According to DFT-r2SCAN, tetragonal MnNi15Zn4 [P4/mmm] has a spontaneous magnetization of 0.56 T and a spin polarization of the density of states at the Fermi level of -50 %. According to r2SCAN+U, orthorhombic CaCo2Fe6O24Sr7 [Amm2] has a spontaneous magnetization of 0.77 T and a spin polarization of the density of states at the Fermi level of 94 %. At the r2SCAN+U level, trigonal AcNiO6Re [P312] shows a spontaneous magnetization of 0.19 T. According to r2SCAN+U, monoclinic Ba2CuF14Mn2 [C2/c] has a spontaneous magnetization of 0.21 T. According to DFT-r2SCAN, Mg2MnPd6 [P42/mnm] has a spontaneous magnetization of 0.39 T and a spin polarization of the density of states at the Fermi level of -7 %. At the DFT-r2SCAN level, rhombohedral Co8Mg3Zr [R3m] shows a spontaneous magnetization of 0.86 T and a spin polarization of the density of states at the Fermi level of -60 %. According to DFT-r2SCAN, tetragonal Ge2SbSc4 [I-42d] has a spontaneous magnetization of 0.077 T and a spin polarization of the density of states at the Fermi level of 85 %. According to DFT-r2SCAN, tetragonal CoNi2Pt [P4/mmm] has a spontaneous magnetization of 0.98 T and a spin polarization of the density of states at the Fermi level of -65 %. At the DFT-r2SCAN level, L12 Pt3Pu shows a spontaneous magnetization of 0.72 T and a spin polarization of the density of states at the Fermi level of 91 %. According to r2SCAN+U, monoclinic CrO7RbV2 [P2/c] has a spontaneous magnetization of 0.25 T. At the DFT-r2SCAN level, orthorhombic CoFe14Ge [Cmmm] shows a spontaneous magnetization of 2.39 T and a spin polarization of the density of states at the Fermi level of -39 %. According to r2SCAN+rVV10, rhombohedral MgTe8Ti4 [R-3m] has a spontaneous magnetization of 0.070 T and a spin polarization of the density of states at the Fermi level of 74 %. According to DFT-r2SCAN, orthorhombic Co11TiY [Imm2] has a spontaneous magnetization of 1.26 T and a spin polarization of the density of states at the Fermi level of -39 %. Experimentally, Co11TiY (I4/mmm) has a saturation magnetisation of 0.93 T (298 K, spontaneous magnetic polarisation Js). According to r2SCAN+U+rVV10, LiTi2Br8 [C2/m] has a spontaneous magnetization of 0.033 T and a spin polarization of the density of states at the Fermi level of 100 %. At the r2SCAN+U level, rhombohedral Cl6K3Pu [R-3] shows a spontaneous magnetization of 0.17 T. According to DFT-r2SCAN, Sr8PdRh3O16 [I-4] has a spontaneous magnetization of 0.091 T and a spin polarization of the density of states at the Fermi level of -100 %. According to DFT-r2SCAN, hcp Pd [P63/mmc] has a spontaneous magnetization of 0.33 T and a spin polarization of the density of states at the Fermi level of -82 %. According to DFT-r2SCAN, monoclinic Ca3Si4Sr2 [P21/c] has a spontaneous magnetization of 0.032 T and a spin polarization of the density of states at the Fermi level of -38 %. According to DFT-r2SCAN, tetragonal Co2NiSi [I-4m2] has a spontaneous magnetization of 0.75 T and a spin polarization of the density of states at the Fermi level of -35 %. According to DFT-r2SCAN, Eu2RhH7 [C2/c] has a spontaneous magnetization of 1.46 T and a spin polarization of the density of states at the Fermi level of 100 %. According to DFT-r2SCAN, hexagonal Sn3Y5 [P63/mcm] has a spontaneous magnetization of 0.017 T and a spin polarization of the density of states at the Fermi level of 1 %. According to r2SCAN+U, triclinic F14Fe7O2 [P-1] has a spontaneous magnetization of 0.48 T. At the DFT-r2SCAN level, monoclinic Au2InMn [P2/m] shows a spontaneous magnetization of 0.69 T and a spin polarization of the density of states at the Fermi level of -6 %. At the DFT-r2SCAN level, BaBeNpS4 [P21/m] shows a spontaneous magnetization of 0.22 T. At the DFT-r2SCAN level, monoclinic F6GdRb3 [C2/m] shows a spontaneous magnetization of 0.38 T. At the DFT-r2SCAN level, tetragonal MnPd9Ti2 [P4/mmm] shows a spontaneous magnetization of 0.29 T and a spin polarization of the density of states at the Fermi level of -4 %. According to r2SCAN+U, triclinic Mg3O24P6Ti4 [P-1] has a spontaneous magnetization of 0.11 T. At the DFT-r2SCAN level, cubic Be4CrIr [F-43m] shows a spontaneous magnetization of 0.61 T and a spin polarization of the density of states at the Fermi level of 98 %. At the r2SCAN+U+rVV10 level, Rb3LiMn2Br9 [P-3m1] shows a spontaneous magnetization of 0.24 T and a spin polarization of the density of states at the Fermi level of 100 %. According to DFT-r2SCAN, tetragonal CoGa2RuY [I-4m2] has a spontaneous magnetization of 0.009 T and a spin polarization of the density of states at the Fermi level of -34 %. According to r2SCAN+rVV10, trigonal Cd2EuSb2 [P-3m1] has a spontaneous magnetization of 0.56 T and a spin polarization of the density of states at the Fermi level of 70 %. As measured, it has a saturation moment per atom of 1.4 μB (trigonal, single crystal, in a saturating field, 2 K, isothermal magnetisation). At the DFT-r2SCAN level, monoclinic MnNi2 [C2/m] shows a spontaneous magnetization of 1.69 T and a spin polarization of the density of states at the Fermi level of -35 %.